Computed values

formula  space group  experimental value  functional  remark  bulk modulus B [GPa]
tetragonal In2Ga2AlN5  I-4m2, tetragonal  -  PET-OMAD-S (machine-learned potential)  -  161
tetragonal CaSrSn2O6  P4/mmm, tetragonal  -  rigid-ion Morse (force field)  -  157
ScLiSn  F-43m  -  PET-MAD-S 1.6 (machine-learned potential)  -  53
NaCl-type lanthanum arsenide  -  bulk modulus 92 GPa  PBEsol  -  71
monoclinic Al3P2As  Cc, monoclinic  -  MACE-MPA-0+D3(BJ) (machine-learned potential)  -  99
cubic TaRu3  Pm-3m, cubic  -  PBE  -  279
Ga8Se7S  Cm  -  MACE-MPA-0+D3(BJ) (machine-learned potential)  -  36
tetragonal CuCsClI  P4/mmm, tetragonal  -  PBEsol  -  15
trigonal BaMg2Bi2  P-3m1, trigonal  -  PBEsol  -  35
monoclinic CoAg2Cu  P2/m, monoclinic  -  MACE-MPA-0 (machine-learned potential)  -  116
3R-tungsten diselenide  R3m, rhombohedral  WSe2 (P63/mmc): bulk modulus 72 GPa  GFN1-xTB (tight binding)  doubtful: it relaxed to a cell whose proportions differ from the given one's by over 8%  54
Hf2N2O  Imm2  -  PBE  -  72
orthorhombic InAlPBi  Pmm2, orthorhombic  -  r2SCAN  -  56
orthorhombic Ga4P2AsSb  Pmm2, orthorhombic  -  GFN1-xTB (tight binding)  -  63
tetragonal Ca4SnAs  I4mm, tetragonal  -  MACE-MPA-0 (machine-learned potential)  -  36
fcc cobalt  -  bulk modulus 182 GPa (300 K)  LDA  -  262
cubic silver metaphosphate  Fd-3m, cubic  -  PBEsol  -  224
cubic scandium monotelluride  Fm-3m, cubic  -  LDA  -  76
monoclinic PdNi3Si4  Pm, monoclinic  -  MACE-MPA-0 (machine-learned potential)  -  159
h-scandium mononitride  P63/mmc, hexagonal  ScN (Fm-3m): bulk modulus 221 GPa (powder, synchrotron XRD in a diamond anvil cell to 53.9 GPa)  MACE-MPA-0 (machine-learned potential)  -  168
trigonal ScAlN2  P3m1, trigonal  -  SevenNet-l3i5 (machine-learned potential)  -  154
CuAu-type NiPt  -  -  EAM (force field)  -  215
rhombohedral Pd4Ni3  R-3m, rhombohedral  -  MEAM (force field)  -  189
monoclinic SnWTe4  P2/m, monoclinic  -  PET-OMAD-S (machine-learned potential)  -  39